Calculated properties

DFT-PBEsol gives monoclinic Ag5CuSn2 (Pm, No. 6) a lattice parameter along the a axis of 5.047 Å, a lattice constant b of 4.705 Å, a c-axis lattice parameter of 5.894 Å, a density of 9.971 g/cm³, a mean distance to the closest neighbouring atom of 2.850 Å and a ∠(a, c) of the conventional cell of 90.34 degrees. DFT-PBEsol predicts that rhombohedral MnTi2SnO6 (R3, No. 146) ((0001) in-plane biaxial strain of +1%) has a lattice parameter along the a axis of 5.407 Å, a c-axis lattice parameter of 13.58 Å, a density of 5.295 g/cm³, a mean distance to the closest neighbouring atom of 1.968 Å, a shortest Ti–neighbor distance in the first coordination shell of 1.863 Å and a maximum first-shell Ti–neighbour separation r_max of 2.100 Å. DFT-PBE gives cubic Co3CuGa (P2_13, No. 198) a lattice parameter along the a axis of 6.193 Å. DFT-PBE gives trigonal GaAl2Sb3 (P3m1, No. 156) a lattice parameter along the a axis of 4.406 Å, a c-axis lattice parameter of 10.77 Å, a density of 4.486 g/cm³, a mean distance to the closest neighbouring atom of 2.694 Å, a shortest Ga–neighbor distance in the first coordination shell of 2.690 Å and a maximum first-shell Ga–neighbour separation r_max of 2.696 Å. PBE+D3(BJ) gives SnCdO2 (P4mm) (remark: doubtful) a lattice parameter along the a axis of 3.935 Å. PBE+U predicts that monoclinic Li4NiTeO6 (C2, No. 5) has a lattice parameter along the a axis of 5.203 Å, a lattice constant b of 8.965 Å, a c-axis lattice parameter of 5.179 Å and a ∠(a, c) of the conventional cell of 110.1 degrees. PBE+D3(BJ) predicts that rhombohedral Bi2Te2Se (R-3m, No. 166) ((0001) in-plane biaxial strain of -3%) has a lattice parameter along the a axis of 4.169 Å, a c-axis lattice parameter of 30.74 Å, a density of 8.097 g/cm³, a mean distance to the closest neighbouring atom of 3.034 Å, a shortest Te–neighbor distance in the first coordination shell of 3.027 Å and a maximum first-shell Te–neighbour separation r_max of 3.027 Å. Measurements on unstrained Bi2Te2Se (kawazulite, R-3m) find a density of 7.5 g/cm³. Measurements on unstrained Bi2Te2Se (tetradymite type, R-3m) find a = 4.28, c = 29.86 Å (hexagonal axes). DFT-PBEsol predicts that Sr2HfZrO6 (P4/mmm) (at 2 GPa) has a lattice parameter along the a axis of 4.099 Å, a c-axis lattice parameter of 8.200 Å, a density of 6.521 g/cm³, a mean distance to the closest neighbouring atom of 2.214 Å, a shortest Zr–neighbor distance in the first coordination shell of 2.049 Å and a maximum first-shell Zr–neighbour separation r_max of 2.063 Å. PBE+D3(BJ) predicts that trigonal Te (P3121) (-1% uniaxial strain along [1-100]) has a lattice parameter along the a axis of 4.279 Å, a c-axis lattice parameter of 5.972 Å, a density of 6.668 g/cm³, a mean distance to the closest neighbouring atom of 2.931 Å, a shortest Te–neighbor distance in the first coordination shell of 2.931 Å and a maximum first-shell Te–neighbour separation r_max of 2.933 Å. Experimentally, unstrained Te (metallic, P3121) has a density of 6.25 g/cm³ (293 K). Experimentally, unstrained Te (trigonal, P3121) has a = 4.46, c = 5.95 Å. DFT-PBE gives monoclinic CrMnPt2Cd2 (Pm, No. 6) a lattice parameter along the a axis of 7.810 Å, a lattice constant b of 4.335 Å, a c-axis lattice parameter of 7.833 Å, a density of 9.845 g/cm³, a mean distance to the closest neighbouring atom of 2.696 Å and a ∠(a, c) of the conventional cell of 113.3 degrees. PBE+U predicts that Sr3LaV2O9 (P63/mmc) has a lattice parameter along the a axis of 5.755 Å and a c-axis lattice parameter of 15.45 Å. r²SCAN+rVV10 predicts that rhombohedral In2B3N3As2 (R3m, No. 160) has a lattice parameter along the a axis of 3.010 Å, a c-axis lattice parameter of 49.26 Å, a density of 5.850 g/cm³, a mean distance to the closest neighbouring atom of 1.817 Å, a shortest B–neighbor distance in the first coordination shell of 1.497 Å and a maximum first-shell B–neighbour separation r_max of 1.818 Å. PBE+D3(BJ) predicts that HfCl4 (P2/c) (-1% uniaxial strain along [001]) has a lattice parameter along the a axis of 6.293 Å, a lattice constant b of 7.423 Å, a c-axis lattice parameter of 6.113 Å, a density of 3.918 g/cm³, a mean distance to the closest neighbouring atom of 2.374 Å and a shortest Hf–neighbor distance in the first coordination shell of 2.308 Å. When HfCl4 (P2/c) is measured, a = 6.327, b = 7.377, c = 6.2 Å (diffraction, on the paper's own axes). When unstrained HfCl4 (P2/c) is measured, the density is 3.9 g/cm³. DFT-PBEsol gives rocksalt SnSb (Fm-3m, No. 225) a lattice parameter along the a axis of 6.090 Å, a density of 7.073 g/cm³, a mean distance to the closest neighbouring atom of 3.045 Å, a shortest Sn–neighbor distance in the first coordination shell of 3.045 Å and a maximum first-shell Sn–neighbour separation r_max of 3.045 Å. Experiment gives it a = 6.142 Å (cubic B1) and a density of 6.94 g/cm³ (B1). DFT-PBEsol gives monoclinic TaCu (C2/m, No. 12) (-1% [100] uniaxial strain) a lattice parameter along the a axis of 12.36 Å, a lattice constant b of 4.164 Å, a c-axis lattice parameter of 6.668 Å, a density of 13.58 g/cm³, a mean distance to the closest neighbouring atom of 2.490 Å and a shortest Ta–neighbor distance in the first coordination shell of 2.506 Å. DFT (r2SCAN) predicts that černýite (Cu2CdSnS4) has a lattice parameter along the a axis of 5.585 Å, a c-axis lattice parameter of 10.88 Å, a density of 4.759 g/cm³ and a mean distance to the closest neighbouring atom of 2.357 Å. In the lab, Cu2CdSnS4 (I-42m) shows a = 5.59, c = 10.84 Å (tetragonal) and a density of 4.75 g/cm³ (tetragonal, experimental). DFT-PBEsol gives tetragonal RbH8InN4 (P4/n, No. 85) a lattice parameter along the a axis of 7.591 Å, a c-axis lattice parameter of 5.422 Å, a density of 2.811 g/cm³, a mean distance to the closest neighbouring atom of 1.245 Å, a shortest H–neighbor distance in the first coordination shell of 1.028 Å and a maximum first-shell H–neighbour separation r_max of 1.031 Å. DFT-PBE predicts that monoclinic TiGeSi (P2, No. 3) (4 GPa) has a lattice parameter along the a axis of 4.877 Å, a lattice constant b of 8.363 Å, a c-axis lattice parameter of 4.962 Å, a density of 5.597 g/cm³, a mean distance to the closest neighbouring atom of 2.573 Å and a shortest Si–neighbor distance in the first coordination shell of 2.566 Å. DFT-PBEsol gives ZrO2 (Pca21) (+2.4% uniaxial strain along [001]) a lattice parameter along the a axis of 5.234 Å, a lattice constant b of 5.022 Å, a c-axis lattice parameter of 5.195 Å, a density of 5.994 g/cm³, a mean distance to the closest neighbouring atom of 2.070 Å and a shortest O–neighbor distance in the first coordination shell of 2.036 Å. Experimentally, ZrO2 (Pca21) has a = 5.26, b = 5.068, c = 5.077 Å (diffraction, on the paper's own axes). Experimentally, unstrained ZrO2 (baddeleyite, P21/c) has a density of 5.89 g/cm³ (specific gravity). PBE+U predicts that tetragonal CsRb2FeF5 (P4/mbm, No. 127) has a lattice parameter along the a axis of 7.700 Å and a c-axis lattice parameter of 6.592 Å. DFT (r2SCAN) predicts that ZrSi2O6 (C222) (+1.2% biaxial strain in the (001) plane) has a lattice parameter along the a axis of 5.227 Å, a lattice constant b of 10.03 Å, a c-axis lattice parameter of 5.904 Å, a density of 2.610 g/cm³, a mean distance to the closest neighbouring atom of 1.656 Å and a shortest Zr–neighbor distance in the first coordination shell of 1.956 Å. DFT-PBE predicts that orthorhombic TiSiO4 (Pmma, No. 51) has a lattice parameter along the a axis of 5.480 Å, a lattice constant b of 5.676 Å, a c-axis lattice parameter of 8.019 Å, a density of 1.863 g/cm³ and a mean distance to the closest neighbouring atom of 1.687 Å. DFT-PBEsol predicts that Ga7AlP6Sb2 (Pm) (-3% biaxial strain in the (001) plane) has a lattice parameter along the a axis of 9.174 Å, a lattice constant b of 3.832 Å, a c-axis lattice parameter of 9.678 Å, a density of 4.615 g/cm³, a mean distance to the closest neighbouring atom of 2.359 Å and a shortest Al–neighbor distance in the first coordination shell of 2.299 Å. DFT (r2SCAN) predicts that trigonal ordered Ge0.875Si0.125 (P3m1, No. 156) has a lattice parameter along the a axis of 3.981 Å, a c-axis lattice parameter of 13.07 Å, a density of 4.965 g/cm³ and a mean distance to the closest neighbouring atom of 2.436 Å.